DFT results

orthorhombic LuFeO3 was studied in DFT (r2SCAN), where its calculated energy band gap equals 1.67 eV. Experiment gives it an optical gap of 2.06 eV (taking the gap as direct, at an unstated temperature, from a Tauc plot of absorbance, on a powder).

monoclinic Y4RhSi3 [#12] was studied in DFT (r2SCAN), where its calculated energy band gap equals 0.00 eV.

Within hybrid DFT (HSE06), orthorhombic KCu2VS4 [#40] is found to have a calculated energy band gap of 2.08 eV.

Within hybrid DFT (HSE06), monoclinic germanium arsenide [#12] is found to have a calculated energy band gap of 0.74 eV. In the lab, GeAs (C2/m) shows a band gap of 0.8 eV (monoclinic layered, single crystal, 77 K, scanning tunnelling spectroscopy).

AgBS3 [Pna21] was studied in hybrid DFT (HSE06), where its calculated energy band gap equals 2.27 eV.

Within G0W0 with spin-orbit coupling, rhombohedral NaTlO2 [#166] is found to have a calculated energy band gap of 1.97 eV.

trigonal Rb3LuAs2O6 [#164] was studied in hybrid DFT (HSE06), where its calculated energy band gap equals 4.54 eV.

Within r²SCAN+U, BiCoO(AsO4) [P-1] is found to have a calculated energy band gap of 3.33 eV.